According to GGA-PBE, RuZrN2 (R-3m, no. 166) (+2% (0001) biaxial strain, out-of-plane dimension fixed) has a mean distance to the nearest neighbour of 2.233 Å, a shortest distance from N to its first shell of neighbours of 2.212 Å and a longest distance from N to its first shell of neighbours of 2.297 Å.

At the GGA-PBEsol level, BaSi (Cmcm) shows a volume of 30.5 Å³ per atom. Experimentally, it has a volume of 30.97 Å³/atom (diffraction).

At the GGA-PBE level, elpasolite YLiCs2Cl6 (uniaxial ε_[001] = -2.4%, ε_⊥ = 0) shows a lowest optical phonon at the zone centre (negative if imaginary) of 39.74 cm⁻¹, a mean electronic relative permittivity of 2.923, a long-wavelength refractive index (mean over directions) of 1.710 and a birefringence (extraordinary less ordinary index) of 0.000. When unstrained YLiCs2Cl6 (Fm-3m) is measured, the refractive index is 1.81 (at 305 nm).

According to GGA-PBE, Al2Mo (I41/amd, no. 141) (remark: doubtful: the average over energy may be far from the value at the Fermi level itself, and can even change the other way) has a density of states within about 0.4 eV of the Fermi level of 0.787 states/eV per atom.

According to HSE06@PBE, a 2D slab of ZrNCl (biaxial in-plane strain ε = +1.2%) has a computed smallest direct gap of 3.025 eV.

According to GGA-PBEsol, a 2D slab of MoSe2 (biaxial in-plane strain ε = +1.5%) has an energy relative to the unstrained cell of 5.588 meV/atom and a mean in-plane stress, positive in tension of 2.037 N/m.

According to SevenNet-l3i5 (machine-learned potential), Pb3Al (P-6m2) (remark: without LO-TO splitting) has a highest zone-center phonon frequency of 184 cm⁻¹.

According to GGA-PBEsol, Cs2FBr (P4/mbm, no. 127) has a formation energy of -2.24 eV per atom.

At the vdW-DF-cx level, 2H-SnS2 ((0001)-plane biaxial strain: -0.5%) (remark: without LO-TO splitting) shows a highest zone-center phonon frequency of 333 cm⁻¹. Measurements on unstrained SnS2 (P-3m1) find a highest zone-centre phonon of 339 cm⁻¹ (single crystal, room-temperature far-infrared reflectivity).

According to GGA-PBEsol, InSn (Fd-3m, no. 227) has a volume of 25.8 Å³ per atom.

At the MEAM (force field) level, Fe (I4/mmm, no. 139) (-1.6% [100] uniaxial strain) shows a volume of 11.7 Å³ per atom. In the lab, unstrained Fe (Im-3m) shows a volume of 11.77 Å³/atom (300 K, diffraction).

At the GGA-PBEsol level, VTiO4 (I-4m2, no. 119) (initial space group: Pmn21) shows a largest spin moment on one atom of 0.730 μB and an energy relative to the Pmc21 structure of -12.04 meV/atom.

At the DFT-LDA level, LaAs (P63/mmc, no. 194) (from an initial WZ structure) (remark: doubtful: it includes the strain energy of another functional's geometry) shows an energy relative to the rocksalt structure of 294.3 meV/atom.

According to GGA-PBEsol, CoO (Cmc21) has a density of states within about 0.4 eV of the Fermi level of 0.825 states/eV per atom and a largest spin moment on one atom of 2.075 μB. As measured, CoO (NaCl type, Fm-3m) has an ordered moment of 3.8 μB (for Co, extrapolated to 0 K).

At the GGA-PBEsol level, CsGeI2Br (Pmmm) (+2% biaxial strain in the (001) plane, other dimensions held) (remark: doubtful) shows a mean electron effective mass of 0.20 electron masses.

According to GGA-PBEsol, Be (P63/mmc, no. 194) (at 4 GPa) (remark: without LO-TO splitting) has a highest zone-center phonon frequency of 728 cm⁻¹.

According to GGA-PBE, fluorite-type Ga2Pt has a bulk modulus of 110 GPa.

According to PET-OMat-S (machine-learned potential), SrPtSb (P-6m2) (+1.5% biaxial strain in the (0001) plane) has a lowest optical phonon at the zone centre (negative if imaginary) of 53.05 cm⁻¹.

According to AM05, Al2GaPAs2 (Cm, no. 8) ((001)-plane biaxial strain: -0.75%) has a hole mass (harmonic mean over directions) of 0.232 m_e.

According to r2SCAN meta-GGA, SrCl2 (Pnnm, no. 58) has a volume of 32.9 Å³ per atom. In experiments on SrCl2 (Fm-3m), the volume is 28.23 Å³/atom (diffraction).

According to MS2, TiPbBr6 (P312, no. 149) (remark: doubtful: it includes the strain energy of another functional's geometry) has a formation energy of -1.19 eV per atom.

At the HSE06@PBE level, Os4GeSi3 (R3, no. 146) shows a computed band gap of 0.89 eV.

According to MACE-MPA-0+D3(BJ) (machine-learned potential), LiZnVS4 (I-4) (at 0.5 GPa) has an elastic constant C44 of 17.13 GPa, a Poisson's ratio (Hill average) of 0.323, a longitudinal speed of sound in a polycrystal of 4.236 km/s, a transverse speed of sound in a polycrystal of 2.165 km/s and an elastic Debye temperature of 261.9 K.

At the r2SCAN meta-GGA level, Co2InCrO5 (P63/mmc) shows a net magnetic moment of 0.00 μB per atom.

At the PW91 level, SiGeO4 (P21) (-3% biaxial strain in the (001) plane) (remark: doubtful) shows a hole mass (harmonic mean over directions) of 3.247 m_e.

At the PET-MAD-S 1.6 (machine-learned potential) level, TaScBa2O6 (Amm2, no. 38) (-0.5% [010] uniaxial strain) shows a volume of 14.0 Å³ per atom.

At the GGA-PBEsol level, PbBa2As2 (Cmc21, no. 36) shows a volume of 32.8 Å³ per atom.

According to PET-OMAD-S (machine-learned potential), AlInPAs (P3m1, no. 156) has a volume of 24.1 Å³ per atom.

According to vdW-DF-cx, FeLiS2 (C2/m, no. 12) (remark: not the ground state; doubtful: it includes the strain energy of another functional's geometry) has a formation energy of -0.93 eV per atom.

At the LAK level, Sn3As4 (P63/m, no. 176) shows a density of states within about 0.4 eV of the Fermi level of 0.249 states/eV per atom.

According to r2SCAN meta-GGA, Ag8Rb2Te3Se3 (Pmm2, no. 25) (remark: doubtful: it includes the strain energy of another functional's geometry) has a formation energy of -0.37 eV per atom.

At the GGA-PBE level, Cd2MgPAs (P3m1, no. 156) (+2.4% [11-20] uniaxial strain) shows an energy relative to the unstrained cell of 1.367 meV/atom and a uniaxial stress, positive in tension of 0.847 GPa.